First-principles data

With DFT-PBE, we obtain for chromium tetraboride (Immm) a DOS near EF (about ±0.2 eV) of 0.103 states/eV per atom.
Calculations on the (010) surface of Sn2GeSeTe2 (P21/m) (4.3 Å film) with DFT-PBE yield a surface formation energy of 0.14 J/m^2.
Calculations on Zn4S3Se (Pm) with DFT-PBEsol yield a unit cell dimension a of 6.286 Å, a lattice parameter b of 3.828 Å, a cell length c of 6.633 Å and a lattice parameter β (conventional cell) of 90.02 deg.
Calculations on a (010)-oriented ordered Ba0.2Sr0.8O surface (Immm) (10.4 Å film) with rigid-ion Morse (force field) yield a surface formation energy of 0.56 J/m^2.
With DFT-r2SCAN, we obtain for Ga3AlB2P6 (Cm) a conduction-band effective mass of 0.37 m₀.
With vdW-DF-cx, we obtain for the (11-20) surface of InGaN2 (R3m) (5.1 Å film) an electron affinity χ of 4.49 eV.
Calculations on HfNbAlC (P-3m1) with PET-OMAD-S (machine-learned potential) yield a formation enthalpy of -0.64 eV atom⁻¹.
With SevenNet-0 (machine-learned potential), we obtain for La4BiSb (I4mm) an incompressibility of 52 GPa.
As measured, SnS (Pnma) has an ionisation energy of 4.71 eV (single crystal, 300 K, XPS). With HSE06@PBE, we obtain for a free-standing 2D crystal of alpha-stannous sulfide (3 layers) an IP of 4.57 eV.
Calculations on an O atom occupying a N lattice site (site 3 of 3) in ordered Hf0.8Zr0.2N (Immm) (20% O) with DFT-r2SCAN yield a unit cell dimension a of 3.198 Å, a lattice parameter b of 4.524 Å, a cell length c of 16.02 Å, an average distance from the impurity site to the 6 nearest atoms of 2.290 Å and a relative change in mean atomic volume of -0.083 %.
With PET-OMAD-S (machine-learned potential), we obtain for a (11-20)-oriented ordered CdS0.75Se0.25 surface (P3m1) (4.2 Å film) a surface formation energy of 0.32 J/m^2.
With r2SCAN+rVV10, we obtain for a neutral Se vacancy defect (site 3 of 4) in TaW3Se4Te4 (P3m1) (36-atom cell) a DOS near EF (about ±0.4 eV) of 0.339 states/eV per atom.
With DFT-PBEsol, we obtain for a neutral Ga interstitial in In4GaAlN6 (P3m1) (36-atom cell, from the pure elements) a formation enthalpy of 3.41 eV.
With optB88-vdW, we obtain for a Cl atom occupying a Se lattice site in KMo3Se3 (P63/m) (1 in 12) (remark: doubtful: it includes the strain energy of another functional's geometry) a ΔE_sub of 0.34 eV.
With DFT-PBEsol, we obtain for a neutral Pd vacancy defect in palladium ditelluride (Pa-3) (24-atom cell) an average displacement of first-nearest-neighbor atoms away from the defect site of -0.053 Å and a maximum atomic displacement in the host lattice of 0.062 Å.
Calculations on the (110) surface of ZrPtSn (F-43m) (11.3 Å film) with DFT-r2SCAN yield an electron work function of 4.21 eV.
Calculations on a (110)-oriented TiTaRu2 surface (Fm-3m) (8.8 Å film) with DFT-PBE (remark: doubtful) yield a DOS near EF (about ±0.2 eV) of 0.693 states/eV per atom.
With DFT-PBE, we obtain for a (001)-oriented NbW2Si6 surface (C2/m) (9.0 Å film) a DOS near EF (about ±0.2 eV) of 0.519 states/eV per atom.
Calculations on an Ag atom occupying a Cu lattice site in Hf2AuCuSi4 (P-4m2) (1 in 4) with AM05 yield a DOS near EF (about ±0.4 eV) of 0.353 states/eV per atom.
Calculations on a (11-20)-oriented indium gallium zinc oxide surface (R3m) (5.0 Å film) with PBEsol+D3(BJ) (remark: doubtful: it includes the strain energy of another functional's geometry) yield a surface formation energy of 1.65 J/m^2.
With AM05, we obtain for a (010)-oriented Pb2SnSe2Te surface (Imm2) (9.3 Å film) an electron affinity χ of 3.72 eV.
With DFT-PBE, we obtain for a (10-10)-oriented Ir2AlSi2 surface (P-3m1) (10.7 Å film) an electron work function of 4.87 eV.
Calculations on SrAg2 (Imma) with DFT-PBE yield a DOS near EF (about ±0.2 eV) of 0.366 states/eV per atom.
With PET-OMat-S (machine-learned potential), we obtain for a free-standing 2D crystal of Ga6SeS5 an enthalpy of mixing from the two-dimensional end members GaSe and GaS of the same structure type of 2.498 meV/atom.
Calculations on the (010) surface of MgZnO2 (C2/m) (7.5 Å film) with SevenNet-0 (machine-learned potential) yield a surface formation energy of 1.79 J/m^2.
With DFT-PBEsol, we obtain for V3Ta2NbC6 (P-6) a calculated Eg of 0.00 eV.
With DFT-r2SCAN, we obtain for In5NAs4 (Cm) a DOS near EF (about ±0.4 eV) of 0.071 states/eV per atom.
As measured, LiNbO3 (R3c) has a volume of 10.62 Å³/atom (293 K, diffraction). With DFT-r2SCAN, we obtain for ferroelectric lithium metaniobate (R3c) a volume of 10.6 Å3/atom.
Calculations on HfZrN2 (P4/mmm) with DFT-PBEsol (remark: doubtful: it includes the strain energy of another functional's geometry) yield a formation enthalpy of -1.97 eV atom⁻¹.
Calculations on a (110)-oriented NiRu surface (P4/mmm) (9.0 Å film) with DFT-r2SCAN yield an average nearest-neighbor distance of 2.506 Å, a slab thickness between the outermost nuclei of 7.146 Å and a smallest interatomic separation of 2.478 Å.
In the lab, CeB2C2 (P4/mbm) shows a volume of 11.19 Å³/atom (diffraction). Calculations on CeB2C2 (P4/mbm) with DFT-PBE yield a volume of 10.9 Å3/atom.
With PBE+D3(BJ), we obtain for MgSnO2I2 (Pmm2) a DOS near EF (about ±0.2 eV) of 0.187 states/eV per atom.